KTlBr2 in No. 164, (11-20) surface plane, 9.0 Å film | HSE06@PBE | theoretical smallest direct gap 4.056 eV
Cd2SSe in No. 156, (11-20) surface plane, 8.6 Å film | HSE06@PBE | theoretical smallest direct gap 2.456 eV
HfO2 in No. 61, (001) surface plane, 15.1 Å film | vdW-DF-cx | theoretical smallest direct gap 3.419 eV [measured: bulk HfO2 (monoclinic, P21/c): smallest direct gap 5.61 eV (powder, 300 K, diffuse reflectance)]
GeSiN2O in No. 8 | HSEsol | theoretical smallest direct gap 5.515 eV
TiAsCl in P3m1, sheet, 2 layers | r2SCAN+rVV10 | theoretical smallest direct gap 0.972 eV
Pb4SnS4Se in No. 107, (100) surface plane, 8.5 Å film | HSEsol | theoretical smallest direct gap 1.758 eV
SiH in P-3m1, sheet, 1 layer | PBE0@PBE (remark: doubtful: differences from other cells or methods may come from unequal k-meshes, smearings or other settings) | theoretical smallest direct gap 3.905 eV
CaHfO2F2 in No. 160 | DFT-PBE | theoretical smallest direct gap 5.749 eV
Bi2Sb2SeTe5 in Pm | hybrid DFT (HSE06) | theoretical smallest direct gap 0.289 eV
GaAs, (110) film, about 10 Å thick, with Sb for the outermost As | DFT (r2SCAN) | theoretical smallest direct gap 0.917 eV
AlTaO4 in No. 13, (001) surface plane, 4.9 Å film | DFT-PBEsol | theoretical smallest direct gap 2.707 eV
HfZrO4 in No. 59 | DFT (r2SCAN) | theoretical smallest direct gap 4.765 eV
1T-PtSSe, sheet, 2 layers | WC | theoretical smallest direct gap 0.875 eV
LuNaSSe in No. 109 | HSE06@PBE | theoretical smallest direct gap 2.915 eV
β-TaNO in P21/c, (001) surface, 5.1 Å film | PBE0@PBE | theoretical smallest direct gap 3.976 eV [measured: bulk TaNO (P21/c): smallest direct gap 2.67 eV (powder, optical)]
greenockite (CdS), (10-10) surface plane, 7.1 Å film | DFT (LDA) | theoretical smallest direct gap 1.489 eV [measured: bulk CdS (P63mc): band gap 2.42 eV (bulk)]
In3Al2As2Sb3 in No. 44, (100) surface plane, 4.4 Å film | DFT-PBE | theoretical smallest direct gap 1.031 eV
MgCdZnTe3 in No. 186 | DFT-PBE | theoretical smallest direct gap 1.049 eV
Mo5Se7Te3 in No. 8 | HSE06@PBE | theoretical smallest direct gap 1.720 eV
CoSbO4 in No. 74, (110) surface plane, 8.4 Å film | HSE03 | theoretical smallest direct gap 2.720 eV
pyrite-type ZnSe2 | DFT-PBE | theoretical smallest direct gap 0.957 eV
hexagonal-diamond Ge, (0001) surface plane, 9.9 Å film, hydrogen-capped | DFT-PBEsol | theoretical smallest direct gap 0.175 eV
BAlN2 in P3m1, (11-20) surface, 7.1 Å film | PBE+D4 | theoretical smallest direct gap 2.478 eV
ZrGeTe4 in Cmc21, (110) surface, 11.5 Å film | HSE06@PBE | theoretical smallest direct gap 1.116 eV